First-principles data

At the DFT (r2SCAN) level, hexagonal CdS shows a cell volume per atom of 25 Å³ per atom. In experiments on it, the volume is 25.12 Å³/atom (diffraction).
At the DFT (PBE) level, orthorhombic ZnCa3F8 in Cmmm, #65 (remark: doubtful) shows a harmonic mean of the directional hole effective masses of 3.773 m_0.
At the GFN1-xTB (tight binding) level, tetragonal Si2GeSn in P-4m2, #115 ((001) plane strained biaxially by -1.5%) shows a cell volume per atom of 25 Å³ per atom.
At the DFT (PBEsol) level, Zr3Co3Ge2Si in P-6 shows a net magnetic moment μ of 0.1 Bohr magnetons per atom.
At the DFT (LDA) level, hexagonal BN in P-6m2, #187 ((0001) plane strained biaxially by -2.4%) shows a lowest optical phonon frequency at Γ (imaginary shown as negative) of 51.09 cm-1.
According to optB88-vdW, tetragonal Cu2BaAs2 in I4/mmm, #139 has a cell volume per atom of 21 Å³ per atom.
According to PET-OMat-S (machine-learned potential), triclinic SnPb5S4Se2 in P1, #1 ((001) plane strained biaxially by -0.5%) has a cell volume per atom of 27 Å³ per atom.
According to PET-OMat-S (machine-learned potential), orthorhombic AlIn2AsSb2 in F222, #22 ((001) plane strained biaxially by -1.5%) has a cell volume per atom of 25 Å³ per atom.
According to PBE+D3(BJ), trigonal Mo2Se3Te in P3m1, #156 (+1% biaxial strain in (0001), no Poisson relaxation) has a lowest optical phonon frequency at Γ (imaginary shown as negative) of 29.21 cm-1.
At the DFT (PBEsol) level, rhombohedral Sr2BN2Cl in R-3m, #166 (using the Sr2BN2Br cell parameters) shows a calculated electronic band gap of 2.3 eV.
At the DFT (PBE) level, rhombohedral Al4Ni in R-3m, #166 shows a lattice parameter along the a axis of 2.835 Å, a unit cell dimension c of 32.20 Å, a ρ_calc of 3.703 g/cm³ and a mean nearest-neighbour (NN) spacing of 2.620 Å.
At the DFT (PBE) level, YbReMnSb2 in P3m1 (+0.75% uniaxial strain along [0001]) shows a cell volume per atom of 23 Å³ per atom.